DFT results

When AlGa2P2As in Cm is calculated with DFT (PBEsol), the longitudinal acoustic velocity (polycrystalline average) is 5.997 km/s, the transverse sound velocity v_t of the polycrystalline aggregate is 3.449 km/s and the Debye temperature from elastic constants is 413.1 K.
When InNi2Ta in Fm-3m is calculated with PET-OMAD-S (machine-learned potential), the longitudinal acoustic velocity (polycrystalline average) is 4.614 km/s, the transverse sound velocity v_t of the polycrystalline aggregate is 2.116 km/s and the Debye temperature from elastic constants is 293.3 K.
When Zn2Cd4Se3STe2 in C2 is calculated with DFT (PBEsol), the longitudinal acoustic velocity (polycrystalline average) is 3.708 km/s, the transverse sound velocity v_t of the polycrystalline aggregate is 1.802 km/s and the Debye temperature from elastic constants is 200.0 K.
We ran DFT (PBEsol) on PdCuZn4 in C2/m and found that its longitudinal acoustic velocity (polycrystalline average) is 4.506 km/s, its transverse sound velocity v_t of the polycrystalline aggregate is 2.039 km/s and its Debye temperature from elastic constants is 289.0 K.
We ran PET-OMat-S (machine-learned potential) on Cu2YLa in Fm-3m and found that its longitudinal acoustic velocity (polycrystalline average) is 3.710 km/s, its transverse sound velocity v_t of the polycrystalline aggregate is 1.823 km/s and its Debye temperature from elastic constants is 215.1 K.
We ran MACE-MPA-0 (machine-learned potential) on LaNbAl4 in F-43m and found that its longitudinal acoustic velocity (polycrystalline average) is 5.980 km/s, its transverse sound velocity v_t of the polycrystalline aggregate is 3.393 km/s and its Debye temperature from elastic constants is 422.8 K.
We ran DFT (PBEsol) on CuLiSc4 in Cmmm and found that its longitudinal acoustic velocity (polycrystalline average) is 5.418 km/s, its transverse sound velocity v_t of the polycrystalline aggregate is 2.985 km/s and its Debye temperature from elastic constants is 365.8 K.
When CdZnMgGe3As6 in P1 is calculated with DFT (PBEsol), the longitudinal acoustic velocity (polycrystalline average) is 4.344 km/s, the transverse sound velocity v_t of the polycrystalline aggregate is 2.264 km/s and the Debye temperature from elastic constants is 261.6 K.
When Ag3Cu3O2 in P1 is calculated with DFT (PBEsol), the longitudinal acoustic velocity (polycrystalline average) is 4.445 km/s, the transverse sound velocity v_t of the polycrystalline aggregate is 1.926 km/s and the Debye temperature from elastic constants is 277.7 K.
We ran DFT (PBEsol) on Re9C2N in P-62m and found that its longitudinal acoustic velocity (polycrystalline average) is 6.232 km/s, its transverse sound velocity v_t of the polycrystalline aggregate is 3.606 km/s and its Debye temperature from elastic constants is 518.1 K.
When BAl3P3As in Pm is calculated with DFT-LDA, the longitudinal acoustic velocity (polycrystalline average) is 7.543 km/s, the transverse sound velocity v_t of the polycrystalline aggregate is 4.337 km/s and the Debye temperature from elastic constants is 545.3 K.
We ran r2SCAN meta-GGA on LuInB2O6 in R-3 and found that its longitudinal acoustic velocity (polycrystalline average) is 6.516 km/s, its transverse sound velocity v_t of the polycrystalline aggregate is 3.429 km/s and its Debye temperature from elastic constants is 514.3 K.
When Zn6ZrHfY4 in C2/m is calculated with DFT (PBEsol), the longitudinal acoustic velocity (polycrystalline average) is 4.295 km/s, the transverse sound velocity v_t of the polycrystalline aggregate is 2.277 km/s and the Debye temperature from elastic constants is 278.1 K.
When MgPd2 in Fd-3m is calculated with MACE-MPA-0 (machine-learned potential), the longitudinal acoustic velocity (polycrystalline average) is 4.586 km/s, the transverse sound velocity v_t of the polycrystalline aggregate is 2.258 km/s and the Debye temperature from elastic constants is 291.9 K.
When RuFe5 in C2/m is calculated with DFT (PBEsol), the longitudinal acoustic velocity (polycrystalline average) is 6.228 km/s, the transverse sound velocity v_t of the polycrystalline aggregate is 3.344 km/s and the Debye temperature from elastic constants is 492.4 K.
Experiment gives Mg2Ge (Fm-3m) a Debye temperature of 492 K (from elastic constants measured by sound velocities at 80-300 K). When antifluorite magnesium germanide is calculated with DFT (PBEsol), the longitudinal acoustic velocity (polycrystalline average) is 5.968 km/s, the transverse sound velocity v_t of the polycrystalline aggregate is 3.733 km/s and the Debye temperature from elastic constants is 440.7 K.
When MgNi3S4 in P-43m is calculated with MACE-MPA-0 (machine-learned potential), the longitudinal acoustic velocity (polycrystalline average) is 4.076 km/s, the transverse sound velocity v_t of the polycrystalline aggregate is 2.039 km/s and the Debye temperature from elastic constants is 256.1 K.
When MgCa2Se3 in Immm is calculated with DFT (PBEsol), the longitudinal acoustic velocity (polycrystalline average) is 5.061 km/s, the transverse sound velocity v_t of the polycrystalline aggregate is 2.967 km/s and the Debye temperature from elastic constants is 341.0 K.
When Al2CdZn2Se6 in P1 is calculated with DFT (PBEsol), the longitudinal acoustic velocity (polycrystalline average) is 3.794 km/s, the transverse sound velocity v_t of the polycrystalline aggregate is 2.084 km/s and the Debye temperature from elastic constants is 238.1 K.
When Au2Rb2Se3S in Amm2 is calculated with DFT (PBEsol), the longitudinal acoustic velocity (polycrystalline average) is 2.518 km/s, the transverse sound velocity v_t of the polycrystalline aggregate is 1.382 km/s and the Debye temperature from elastic constants is 150.6 K.
We ran DFT (PBEsol) on Zn6Pd3TiZr2 in Imm2 and found that its longitudinal acoustic velocity (polycrystalline average) is 4.679 km/s, its transverse sound velocity v_t of the polycrystalline aggregate is 2.023 km/s and its Debye temperature from elastic constants is 274.4 K.
When Al2La2Sc in Cmmm is calculated with DFT (PBEsol), the longitudinal acoustic velocity (polycrystalline average) is 4.145 km/s, the transverse sound velocity v_t of the polycrystalline aggregate is 2.399 km/s and the Debye temperature from elastic constants is 267.5 K.
When OsMn5 in Cmmm is calculated with r2SCAN meta-GGA (remark: doubtful: it relaxed to a cell whose proportions differ from the given one's by over 8%), the longitudinal acoustic velocity (polycrystalline average) is 4.827 km/s, the transverse sound velocity v_t of the polycrystalline aggregate is 2.880 km/s and the Debye temperature from elastic constants is 399.6 K.
When Ru2NbTa in Imma is calculated with DFT (PBEsol), the longitudinal acoustic velocity (polycrystalline average) is 5.162 km/s, the transverse sound velocity v_t of the polycrystalline aggregate is 2.128 km/s and the Debye temperature from elastic constants is 287.6 K.
When SnHf3O8 in P-43m is calculated with PET-OMAD-S (machine-learned potential), the longitudinal acoustic velocity (polycrystalline average) is 5.107 km/s, the transverse sound velocity v_t of the polycrystalline aggregate is 1.680 km/s and the Debye temperature from elastic constants is 256.6 K.
We ran DFT (PBEsol) on SrCaRu4P4 in Cmmm and found that its longitudinal acoustic velocity (polycrystalline average) is 5.410 km/s, its transverse sound velocity v_t of the polycrystalline aggregate is 3.372 km/s and its Debye temperature from elastic constants is 434.4 K.
We ran SG4 on Li2ZnBr2Cl2 in Cmm2 and found that its longitudinal acoustic velocity (polycrystalline average) is 2.783 km/s, its transverse sound velocity v_t of the polycrystalline aggregate is 1.477 km/s and its Debye temperature from elastic constants is 167.9 K.
When In3Sc6PN2 in C2/m is calculated with HSE06 hybrid DFT, the longitudinal acoustic velocity (polycrystalline average) is 5.908 km/s, the transverse sound velocity v_t of the polycrystalline aggregate is 3.469 km/s and the Debye temperature from elastic constants is 432.1 K.
When Pt2PdRh3O6 in C2/m is calculated with DFT (PBEsol), the longitudinal acoustic velocity (polycrystalline average) is 5.342 km/s, the transverse sound velocity v_t of the polycrystalline aggregate is 2.414 km/s and the Debye temperature from elastic constants is 356.9 K.
When Cs4AgAuPAs in Cm is calculated with DFT (PBEsol), the longitudinal acoustic velocity (polycrystalline average) is 2.224 km/s, the transverse sound velocity v_t of the polycrystalline aggregate is 1.101 km/s and the Debye temperature from elastic constants is 113.6 K.
When Zn6Pt4ScY in Immm is calculated with DFT (PBEsol), the longitudinal acoustic velocity (polycrystalline average) is 4.487 km/s, the transverse sound velocity v_t of the polycrystalline aggregate is 2.310 km/s and the Debye temperature from elastic constants is 303.8 K.
When Cu3Co6NbTa2 in Immm is calculated with r2SCAN meta-GGA, the longitudinal acoustic velocity (polycrystalline average) is 5.428 km/s, the transverse sound velocity v_t of the polycrystalline aggregate is 2.547 km/s and the Debye temperature from elastic constants is 371.2 K.